DFT results

Crystal; Space group; Case; Functional; Remark; Result; lab value
SnGeSSe; R3m; neutral Ge vacancy, 28-atom cell; LAK; -; theoretical occupied-unoccupied gap 0.000 eV; -
palladium cobalt sulfide (PdCo2S4); Fd-3m, cubic; -; LDA; -; formation energy per atom -0.66 eV/atom; -
sodium gallium selenide (NaGaSe2); I4/mcm, tetragonal; (101)-oriented surface, film thickness 9.9 Å; PBE+D3(BJ); doubtful: it includes the strain energy of another functional's geometry; surface energy σ 0.62 J m-2; -
hafnium zirconium oxide (HfZrO4); I41/a, tetragonal; (110)-oriented surface, film thickness 7.1 Å; PBE; -; theoretical band gap 3.55 eV; -
palladium platinum silicide (Pd4Pt2Si3); Amm2, orthorhombic; -; PBE; -; volume 14.6 A^3/atom; -
Ge; -; (110)-oriented surface, 4.1 Å thick hydrogen-passivated film; PBE; -; CBM depth below vacuum 3.23 eV; -
zinc-blende GaAs; F-43m; (110) surface, 8.1 Å film; HSE06@PBE; -; VBM depth below vacuum 5.33 eV; ionisation energy 5.47 eV (single crystal, (110) face, cleaved surface, photoelectric yield spectra)
tin silicide (SnSi3); P3m1, trigonal; (11-20)-oriented surface, 8.1 Å thick hydrogen-passivated film; HSE06; -; VBM depth below vacuum 5.14 eV; -
MgCdZn2Se2S2; Cm; -; PBE0; doubtful: it includes the strain energy of another functional's geometry; ΔH_mix relative to MgCdZn2Se4 (Cm) and MgCdZn2S4 (Cm) -0.377 meV/atom; -
titanium niobium aluminum carbide (TiNbAlC); P-3m1, trigonal; (10-10)-oriented surface, film thickness 8.0 Å; PET-OMat-S (machine-learned potential); -; surface energy σ 2.52 J m-2; -
indium aluminum arsenide (In3Al2As5); Imm2, orthorhombic; (100)-oriented surface, film thickness 6.3 Å; HSE06@PBE; -; VBM depth below vacuum 5.49 eV; -
barium hydride (BaH2); Pnma, orthorhombic; -; r²SCAN; -; "a-axis length 6.792 Å; lattice constant b 4.146 Å; lattice constant c 7.852 Å; volumetric mass density 4.185 g/cm3; ⟨dNN⟩ 2.665 Å; minimum interatomic distance 2.599 Å"; a = 6.81, b = 4.168, c = 7.87 Å (powder X-ray diffraction, on the paper's own axes), density 4.2 g/cm³ (273 K)
SiO2; -; (001) film, about 9 Å thick, with S for the outermost O; HSE06@PBE; -; theoretical minimum direct band gap 4.240 eV; -
L12 Fe3Ni; Pm-3m; (111) surface, 4.0 Å film; PBEsol; -; "electronic density of states near the Fermi level (within about 0.2 eV) 1.182 states/eV per atom; spin polarization near the Fermi level -66.44 %; largest local spin magnetic moment μ_spin 2.620 μB"; -
aluminum indium arsenide (AlIn3As4); P-43m, cubic; -; PBEsol; -; theoretical occupied-unoccupied gap 0.193 eV; -
NbWSi4; Cmmm; -; PBEsol; -; "electronic density of states near the Fermi level (within about 0.2 eV) 0.256 states/eV per atom; Voigt–Reuss–Hill shear modulus 167.4 GPa; VRH-averaged elastic modulus E 396.0 GPa; νH 0.182; polycrystalline longitudinal elastic wave velocity vl 7.453 km/s; transverse wave speed cT in a polycrystalline solid 4.646 km/s"; -
aluminum niobium oxide (AlNbO4); Cmmm, orthorhombic; (010)-oriented surface, film thickness 6.6 Å; PBE; -; theoretical band gap 2.88 eV; -
Ba4Cl3F5; Pm; -; PBEsol; doubtful; reciprocal of the direction-averaged inverse hole effective mass 2.903 m_e; -
Pb2CGe; R3m, rhombohedral; (11-20)-oriented surface, film thickness 6.6 Å; PBEsol; -; electron work function 4.11 eV; -
SiGeC2O8; P1, triclinic; -; rev-vdW-DF2; doubtful; reciprocal of the direction-averaged inverse hole effective mass 4.629 m_e; -
GeSi3; C2/m, monoclinic; (001)-oriented surface, 13.4 Å thick hydrogen-passivated film; PBE; -; theoretical band gap 1.00 eV; -
wurtzite CdTe; -; neutral O interstitial, supercell of 36 atoms; PBEsol; -; "theoretical largest Eg near the Fermi energy 0.636 eV; theoretical occupied-unoccupied gap 0.636 eV"; CdTe (P63mc): band gap 1.47 eV (film, UV-Vis absorption)
Zr2HfNbO8; I-42m; -; PBE; doubtful; electronic density of states near the Fermi level (within about 0.4 eV) 0.338 states/eV per atom; -
Sn2Si3Ge5; Cm, monoclinic; In substitutional on Si (site 2 of 3), substitution level 1/9; LDA; doubtful; ΔE_sub 0.19 eV; -
cadmium zinc oxide (CdZn2O3); P3m1, trigonal; neutral Zn vacancy defect (site 3 of 4), supercell of 48 atoms; PBEsol; -; "mean outward relaxation of the nearest neighbours around the defect 0.170 Å; largest atomic shift in the host crystal 0.181 Å"; -
BeO; P42/mnm; (001) surface, 9.4 Å film; PBEsol; -; surface energy σ 1.91 J m-2; -
In-Al compound In2Al5; R-3m, rhombohedral; (11-20)-oriented surface, film thickness 6.2 Å; PBE; -; "⟨dNN⟩ 2.818 Å; slab thickness d between the centres of the outermost atoms 5.303 Å; minimum interatomic distance 2.701 Å"; -
Ta2AsP; Imm2, orthorhombic; (100)-oriented surface, film thickness 6.7 Å; PBE; -; electronic density of states near the Fermi level (within about 0.2 eV) 0.457 states/eV per atom; -
nickel boride (Ni2B); I4/mcm, tetragonal; (101)-oriented surface, film thickness 4.8 Å; vdW-DF2; -; electron work function 5.01 eV; -
ZnSiN2; R3m, rhombohedral; -; HSE06@PBE; -; theoretical band gap 2.22 eV; -
Li-Al compound LiAl; I41/amd, tetragonal; with -0.75% equibiaxial strain applied parallel to (001); LDA; doubtful: the k-mesh, or the interpolation on it, may be too coarse; electronic density of states near the Fermi level (within about 0.4 eV) 0.162 states/eV per atom; -
PtGe2; Pnnm; (100) surface, 8.7 Å film; PBE; -; electronic density of states near the Fermi level (within about 0.2 eV) 0.612 states/eV per atom; -